Simulation summary

Within DFT-LDA, TaMo2Se6 in Cm is found to have a near-Fermi-level density of states (DOS, window half-width ≈ 0.2 eV) of 0.399 states/eV per atom.

Within r2SCAN meta-GGA, tetragonal IrTi2 in I4/mcm, no. 140 is found to have a cell volume per atom of 17.0 Å3/atom.

Within r2SCAN meta-GGA, Ta3Pd in Pm-3n is found to have a cell parameter a of 5.165 angstrom, a mass density of 15.65 g/cm³ and a ⟨dNN⟩ of 2.659 angstrom.

MnCo2Al in P4/mmm was studied in PET-OMat-S (machine-learned potential), where its Hill-averaged shear modulus GH equals 97.09 GPa, its Young's modulus E in the Hill approximation equals 247.7 GPa, its maximum zone-centre phonon frequency ω_max of the modelled cell equals 385.2 1/cm, its total-energy difference E − E(ordered Fm-3m) equals 27.44 meV/atom, its polycrystalline Poisson's ratio ν (Hill average) equals 0.276 and its aggregate compressional wave velocity VP equals 6.602 km/s.

Within WC, orthorhombic Sn4SSeTe2 in Cmmm, no. 65 (at 2 GPa) is found to have a calculated Eg of 0.00 eV.

Within PET-OMat-S (machine-learned potential), Co4CuAl3 in P4mm (remark: without LO-TO splitting) is found to have a highest phonon wavenumber at q = 0 (without LO–TO splitting) of 380 1/cm.

Within r2SCAN meta-GGA, Cs2AlGaC4O12 in P-1 (+2% uniaxial strain along [100], other dimensions held) is found to have a calculated Eg of 4.74 eV.

orthorhombic In6AgZnAu4Y4Ca2 in Imm2, no. 44 was studied in HSE06 hybrid DFT, where its calculated Eg equals 0.00 eV.

Ni3Mg in I4/mmm (on the lattice of Pd3Mg) was studied in PBEsol+DMFT, where its largest long-lived d-shell local moment in the paramagnetic state equals 0.494 μB, its largest instantaneous d-electron local moment equals 1.012 μB and its quasiparticle mass renormalisation equals 3.198.

Within MS-PBEl, trigonal SnAlV6 in P-3, no. 147 (remark: doubtful: it includes the strain energy of another functional's geometry) is found to have a formation energy of -0.14 eV/atom.

As measured, unstrained As2O3 (claudetite) has a refractive index of 1.92 (biaxial crystal). rhombohedral As2O3 in R3m, no. 160 (-3% uniaxial strain along [1-100], other dimensions held) was studied in HSE06+BSE, where its Eb (lowest direct exciton) equals 0.913 eV, its optical gap (lowest bright exciton) equals 4.090 eV and its n(589 nm) with excitonic effects equals 2.008.

Within SOGGA, orthorhombic PtV3B4 in Pmmm, no. 47 is found to have a calculated Eg of 0.00 eV.

KRbLiHgF6 in P4/nmm was studied in DFT (PBEsol), where its cell volume per atom equals 14.8 Å3/atom.

Measurements on unstrained K3Li2Nb5O15 (P4bm) find a band gap of 3.2 eV (298 K). K3Li2Nb5O15 in P4/mbm (-1.5% biaxial strain in the (110) plane) was studied in r²SCAN+rVV10, where its calculated Eg equals 2.25 eV.

Sr2PtAuGa12 in I4/mmm (+1% biaxial strain in the (100) plane) was studied in HSE06 hybrid DFT, where its near-Fermi-level density of states (DOS, window half-width ≈ 0.4 eV) equals 0.240 states/eV per atom, its strain energy equals 1.521 meV/atom and its avg. in-plane stress (+ = tension) equals 1.160 GPa.

orthorhombic SnIrCuSe4 in Imma, no. 74 was studied in r2SCAN meta-GGA, where its me* equals 0.36 m_0.

Within MACE-MPA-0 (machine-learned potential), trigonal MoRu2AlN4 in P3m1, no. 156 is found to have a formation energy of -0.02 eV/atom.

Ga2BN3 in Imm2 was studied in r2SCAN meta-GGA, where its minimum optical phonon frequency ω_min at the Γ point (imaginary modes negative) equals 191.4 1/cm.

rhombohedral NiBaS2O8 in R-3, no. 148 was studied in SevenNet-0 (machine-learned potential), where its Hill-averaged shear modulus GH equals 28.07 GPa, its Young's modulus E in the Hill approximation equals 71.05 GPa, its elastic modulus C11 equals 104.4 GPa, its elastic modulus C12 equals 34.75 GPa, its elastic modulus C13 equals 33.95 GPa and its elastic modulus C33 equals 58.65 GPa.

Within HISS, monoclinic Pt5Mn3 in P2/m, no. 10 is found to have a magnetic moment per atom of 0.00 Bohr magnetons per atom.

When KSrCO3F (P-6m2) is measured, the optical gap is 6.36 eV (single crystal, UV transmission cut-off wavelength). Within GLLB-SC, KSrCO3F in P-6m2 is found to have a calculated min. direct gap of 8.822 eV.

tetragonal V3B2 in P4/mbm, no. 127 (+0.8% biaxial strain in the (001) plane) was studied in DFT (PBEsol) (remark: doubtful: two programs disagree under PBEsol), where its reflectance (589 nm) equals 48.86 %, its k at 589 nm equals 2.658 and its k at 193 nm equals 2.312.

Within DFT (PBEsol), tetragonal CdCs2GeO4 in I-4, no. 82 is found to have a formation energy of -1.63 eV/atom.

Within DFT-LDA, davemaoite (CaSiO3) in Pm-3m, no. 221 is found to have a me* of 0.39 m_0.